| crystal | symmetry | functional | remark | result | lab value |
|---|---|---|---|---|---|
| TiSn(BO₃)₂ | R3̄ | DFT-HSE06 | - | calculated least direct gap 3.14 eV | - |
| Mg₂MnWO₆ | R3 | r2SCAN+U | - | calculated least direct gap 2.49 eV; calculated band gap with spin-orbit coupling 2.32 eV | - |
| KGaSb₄ | Pnma | DFT-HSE06 | - | calculated least direct gap 0.77 eV; calculated band gap with spin-orbit coupling 0.68 eV | - |
| La₁₁LuGa₂₀O₄₈ | F222 | DFT-HSE06 | - | calculated least direct gap 4.82 eV; calculated band gap with spin-orbit coupling 4.81 eV; density 6.39 g/cm³; energy above competing phases 2 meV/atom | - |
| double perovskite Ba₂ZnMoO₆ | - | DFT-HSE06 | - | calculated least direct gap 3.79 eV; density 6.65 g/cm³; energy above competing phases 13 meV/atom | - |
| InGaS₃ | Cmc2₁ | DFT-HSE06 | - | calculated least direct gap 2.74 eV; calculated band gap with spin-orbit coupling 2.59 eV | InGaS3 (P61): band gap = 2.73 eV (imaging spectroscopic ellipsometry) |
| CrMo₇F₄₈ | Immm | HSE06+D3 | - | calculated least direct gap 3.87 eV; density 2.75 g/cm³; energy above competing phases 29 meV/atom | - |
| Ba₄Lu₆O₁₃ | Iba2 | DFT-HSE06 | - | calculated least direct gap 3.79 eV; calculated band gap with spin-orbit coupling 3.71 eV | - |
| KNa2BN2 | I4/mmm | DFT-HSE06 | - | calculated least direct gap 3.52 eV | - |
| stibioclaudetite (SbAsO3) | P21/c | DFT-HSE06 | - | calculated least direct gap 4.65 eV | - |
| ZnAl₂GeN₄ | I4̄2m | r2SCAN+rVV10 | - | calculated least direct gap 3.37 eV | - |
| InGa₃O₆ | P1̄ | DFT-HSE06 | - | calculated least direct gap 3.78 eV; calculated band gap with spin-orbit coupling 3.76 eV; density 6.12 g/cm³; energy above competing phases 12 meV/atom | In0.5Ga1.5O3 (alloy, monoclinic beta-Ga2O3 type (dominant), C2/m): band gap = 4.55 eV (film) |
| perovskite sodium zinc fluoride | - | DFT-HSE06 | - | calculated least direct gap 6.45 eV | - |
| tetraarsenic tetrasulfide (As₄S₄) | C2/c | DFT-HSE06 | - | calculated least direct gap 2.53 eV; calculated band gap with spin-orbit coupling 2.37 eV | As4S4 (α-realgar, P21/c): band gap = 2.4 eV |
| clausthalite (lead selenide) | - | DFT-HSE06 | - | calculated least direct gap 0.75 eV; calculated band gap with spin-orbit coupling 0.18 eV | smallest direct gap = 0.29 eV (rocksalt, 300 K), band gap = 0.26 eV (NaCl type, at L) |
| karrooite (magnesium dititanate) | - | DFT-HSE06 | - | calculated least direct gap 4.58 eV; density 3.68 g/cm³; energy above competing phases -9 meV/atom | band gap = 3.6 eV (298 K), density = 3.58 g/cm³ |
| perovskite InCrO₃ | - | DFT-HSE06 | - | calculated least direct gap 3.32 eV; calculated band gap with spin-orbit coupling 3.06 eV | - |
| LiScO2 | R-3m | DFT-HSE06 | - | calculated least direct gap 6.52 eV | - |
| Zr₈Mo₄O₁₆(NO₄)(PO₄)₇ | P1 | DFT-HSE06 | - | calculated least direct gap 4.70 eV; calculated band gap with spin-orbit coupling 4.69 eV; density 3.33 g/cm³; energy above competing phases 34 meV/atom | - |
| barium yttrium tantalate (Ba₂YTaO₆) | I4/m | DFT-HSE06 | - | calculated least direct gap 5.08 eV | Ba2YTaO6 (Fm-3m): band gap = 4.6 eV (powder, diffuse reflectance) |
| NaCl-type strontium telluride | - | DFT-HSE06 | - | calculated least direct gap 3.29 eV | smallest direct gap = 3.6 eV (optical spectroscopy) |
| CaTi2O4-type magnesium chromite | - | r2SCAN+U | - | calculated least direct gap 2.99 eV | MgCr2O4 (Fd-3m): band gap = 3.1 eV (nanostructure) |
| delafossite YCuO2 | R-3m | DFT-HSE06 | - | calculated least direct gap 4.02 eV; calculated band gap with spin-orbit coupling 3.90 eV | YCuO2 (phase not stated): optical gap = 3.5 eV |
| BaGd₂PtO₅ | P4/mbm | DFT-HSE06 | - | calculated least direct gap 4.04 eV; calculated band gap with spin-orbit coupling 3.77 eV | - |
| Ca₆TiO₈ | Fm3̄m | DFT-HSE06 | - | calculated least direct gap 5.25 eV; density 3.31 g/cm³; energy above competing phases 19 meV/atom | - |
| MnV₂O₅ | Cmcm | r2SCAN+U | - | calculated least direct gap 2.03 eV | - |
| InSbSe | P2₁/m | DFT-HSE06 | - | calculated least direct gap 1.62 eV; calculated band gap with spin-orbit coupling 1.30 eV | - |
| Cu2HgSnSe2S2 | C2 | HSE06+D3 | - | calculated least direct gap 0.66 eV; calculated band gap with spin-orbit coupling 0.64 eV; density 6.27 g/cm³; energy above competing phases 3 meV/atom | - |
| CuAlGeSe₄ | I4̄ | DFT-HSE06 | - | calculated least direct gap 2.20 eV; calculated band gap with spin-orbit coupling 2.09 eV; density 4.81 g/cm³; energy above competing phases 13 meV/atom | CuAlGeSe4 (tetragonal): band gap = 2.34 eV, density = 4.75 g/cm³ (experimental density) |
| MgScAlO4 | R3m | DFT-HSE06 | - | calculated least direct gap 6.11 eV | - |
| AgCuIn₂Te₂Se₂ | C2 | DFT-HSE06 | - | calculated least direct gap 0.78 eV; calculated band gap with spin-orbit coupling 0.61 eV | - |
| NaHoO₂ | C2/c | DFT-HSE06 | 4f levels left out | calculated least direct gap 5.95 eV | - |